ScNbCo$_{4}$ (F-43m, no. 216) by GGA-PBEsol => wavenumber of the lowest-lying optical phonon at the Brillouin zone centre (negative if imaginary) 80.29 1/cm
magnesium silicon nitride (R3m, no. 160) by GGA-PBEsol => wavenumber of the lowest-lying optical phonon at the Brillouin zone centre (negative if imaginary) 198.5 1/cm, lattice thermal conductivity at 300 K, averaged over x, y and z 62.67 W/(m K), lattice thermal conductivity perpendicular to the c axis at 300 K 72.58 W/(m K), lattice contribution to the c-axis thermal conductivity at 300 K 42.84 W/(m K), mean phonon thermal conductivity κ$_{ph}$ at 300 K, excluding phonon-isotope scattering 67.19 W/(m K); vs measured: MgSiN2 (Pna21): thermal conductivity = 23 W/(m K) (polycrystal, 300 K), thermal conductivity = 23 W/(m K) (ceramic, 300 K), thermal conductivity = 21.9 W/(m K) (ceramic)
monoclinic VTaMg<sub>4</sub>As<sub>6</sub> (No. 8) by PET-OMAD-S (machine-learned potential) => wavenumber of the lowest-lying optical phonon at the Brillouin zone centre (negative if imaginary) 35.37 1/cm
hcp aluminum (P6$_{3}$/mmc, no. 194), +1.6% strain along [0001], no Poisson relaxation by SevenNet-0 (machine-learned potential) => wavenumber of the lowest-lying optical phonon at the Brillouin zone centre (negative if imaginary) 114.5 1/cm